Calculated properties

Formula	Space group	System	Theory	Remark	Result	measured
ZrSn3O8	R-3	-	PET-OMAD-S (machine-learned potential)	-	cell volume per atom 11.3 Å³/atom	-
InAl3As4	P-43m	-	LDA	-	largest normal-mode wavenumber at the simulation cell's Brillouin-zone center 369.5 cm^-1	-
SiGe	C2/c	(001) surface, 7.2 Å film, hydrogen-capped	GGA-PBEsol	-	theoretical E$_{gap}$ 0.89 eV	Si0.5Ge0.5 (alloy, amorphous): optical gap = 1.43 eV (film, hydrogenated a-Si,Ge:H, about 50 at.% Ge, magnetron sputtered, Tauc plot)
rock-salt barium telluride	Fm$\bar{3}$m, No. 225	-	GGA-PBE	-	direction-averaged optical dielectric constant 5.913; direction-averaged n(0) 2.432; n$_e$ − n$_o$ 0.000	electronic permittivity = 5.66 (rock-salt), refractive index = 2.44 (at 589 nm)
PtSnS (platinum tin sulfide)	P2$_1$3, No. 198	N$_{S}$, 1 in 8	GGA-PBEsol	-	lattice parameter a 6.060 angstrom; average nearest-neighbor distance at the 4-coordinate dopant site 2.304 angstrom; volume change per atom -2.449 %	-
Na3AgO	Pm-3m	-	GGA-PBEsol	doubtful	direction-averaged optical dielectric constant 9.822	-
Ba$_2$CdAs$_2$ (barium cadmium arsenide)	Cmc2$_1$, No. 36	-	PET-OMat-S+D3(BJ) (machine-learned potential)	-	cell volume per atom 32.2 Å³/atom	volume = 32.18 Å³/atom (150 K, diffraction)
InTaS2Se2	Pm	sheet, 2 layers	LDA	doubtful	ionization potential (IP) 5.86 eV	-
KLi$_4$NbO$_5$ (potassium lithium niobium oxide)	P$\bar{1}$, No. 2	neutral V$_{O}$ (site 3 of 5), 44-atom cell, from the pure elements	MACE-MPA-0 (machine-learned potential)	-	formation enthalpy 5.60 eV	-
TiNbRu4Al2	R-3m	-	SevenNet-l3i5 (machine-learned potential)	-	formation energy from the elements -0.73 eV/atom	-
paraguanajuatite (bismuth(III) selenide)	-	-	PET-OMat-S+D3(BJ) (machine-learned potential)	-	formation energy from the elements -0.39 eV/atom	formation enthalpy = -140.2 kJ/mol
SnPtSe4	P-3m1	-	r²SCAN+rVV10	-	density of states N(E) averaged over approximately E$_F$ ± 0.4 eV 0.167 states/eV per atom	-
Ti$_2$HfCN$_2$	I4mm, No. 107	-	GGA-PBEsol	-	lattice parameter a 3.069 angstrom; unit-cell parameter c 13.14 angstrom	-
GaAl$_2$As$_3$ (gallium aluminum arsenide)	P3m1, No. 156	neutral V$_{As}$ (next to 3 Al and 1 Ga), under +1% of biaxial strain in the (0001) plane ({111} on the underlying cubic axes), 54-atom cell, from the pure elements	LDA	doubtful: it includes the strain energy of another functional's geometry	formation enthalpy 3.98 eV	-
Mn$_2$AlAs (manganese aluminum arsenide)	P2$_1$, No. 4	-	GGA-PBE	doubtful: the average over energy may be far from the value at the Fermi level itself, and can even change the other way	density of states N(E) averaged over approximately E$_F$ ± 0.4 eV 0.670 states/eV per atom; spin polarisation near the Fermi level -17.09 %	-
γ-molybdenum monocarbide	-	(11$\bar{2}$0) face, 8.7 Å film	GGA-PBEsol	-	surface formation energy 3.77 J m-2	-
Ac$_4$O$_4$BrCl$_3$	I4mm, No. 107	-	MACE-MPA-0+D3(BJ) (machine-learned potential)	-	cell volume per atom 20.9 Å³/atom	-
CaHfNP	R3m	-	rev-vdW-DF2	-	density of states N(E) averaged over approximately E$_F$ ± 0.2 eV 0.158 states/eV per atom; mean carrier speed at the Fermi energy 5.483 10⁵ m/s	-
YPdGe	F-43m	(110) surface, 4.5 Å film	GGA-PBEsol	-	density of states N(E) averaged over approximately E$_F$ ± 0.2 eV 0.888 states/eV per atom	-
Cs$_2$PbCdBr$_6$ (cesium lead cadmium bromide)	P4/mmm, No. 123	-	r²SCAN	-	theoretical E$_{gap}$ 1.14 eV	-
TiAl$_4$ intermetallic	R$\bar{3}$m, No. 166	(11$\bar{2}$0) face, 4.4 Å film	GGA-PBE	-	surface formation energy 1.17 J m-2	-
Cd2Bi2S4IBr	Cm	-	MACE-MPA-0 (machine-learned potential)	-	cell volume per atom 27.5 Å³/atom	-
In$_3$As$_2$Sb	P3m1, No. 156	(11$\bar{2}$0) face, 4.4 Å film	LDA	-	E$_{vac}$ − E$_{CBM}$ 3.70 eV	-
MgZnSnO$_4$ (magnesium zinc tin oxide)	Pmc2$_1$, No. 26	-	GGA-PBE	-	directionally averaged hole effective mass (harmonic mean) 2.217 mₑ	-
SrZrO3	Pnma	(100) surface, 5.8 Å film	GGA-PBEsol	-	ionization potential (IP) 5.09 eV	-
GeTiO$_4$	Cmmm, No. 65	(100) face, 9.7 Å film	GGA-PBE	-	E$_{vac}$ − E$_{CBM}$ 6.42 eV	-
CaAg	Cmcm	(100) surface, 6.1 Å film	vdW-DF-C09	-	density of states N(E) averaged over approximately E$_F$ ± 0.2 eV 0.585 states/eV per atom	-
HfCoNiSi2	P4/nmm	-	LDA	doubtful: it includes the strain energy of another functional's geometry	formation energy from the elements -0.84 eV/atom	-
Pd$_2$GeSi	P2$_1$, No. 4	(100) face, 4.9 Å film	GGA-PBEsol	-	average nearest-neighbor distance ⟨d$_{NN}$⟩ 2.459 angstrom; extent of the slab's atomic coordinates along the surface normal 3.350 angstrom; closest atom–atom distance 2.398 angstrom	-
ScInN$_2$ (scandium indium nitride)	R$\bar{3}$m, No. 166	(11$\bar{2}$0) face, 9.8 Å film	GGA-PBE	doubtful: it includes the strain energy of another functional's geometry	surface formation energy 2.00 J m-2	-
FeTi$_2$S$_4$ (iron titanium sulfide)	C2/m, No. 12	(001) face, 10.1 Å film	GGA-PBE	doubtful	density of states N(E) averaged over approximately E$_F$ ± 0.2 eV 0.507 states/eV per atom	-
Mo$_3$FeCo$_2$B$_3$ (molybdenum iron cobalt boride)	Amm2, No. 38	-	GGA-PBEsol	-	density ρ 9.032 g cm⁻³; average nearest-neighbor distance ⟨d$_{NN}$⟩ 2.210 angstrom; lattice parameter a 3.167 angstrom; b-axis length 9.940 angstrom; unit-cell parameter c 5.770 angstrom; mean interatomic distance between iron and its 12 nearest neighbouring atoms 2.425 angstrom	-